When cubic NbAlBa₂O₆ [Fm3̄m, cubic] is calculated with HSEsol, the volume is 12.3 Å³ per atom.

We ran PET-OMat-S (machine-learned potential) on tetragonal PtAgYb₂Sb₂ [P4̄m2, tetragonal] and found that its volume is 24.3 Å³ per atom.

We ran DFT (r2SCAN) on orthorhombic GaNb [Cmcm, orthorhombic] and found that its volume is 16.5 Å³ per atom.

When orthorhombic Ti₂MgO₅ [Pmmn, orthorhombic] is calculated with WC, the volume is 12.0 Å³ per atom. Measurements on Ti2MgO5 (Cmcm) find a volume of 11.37 Å³/atom (diffraction).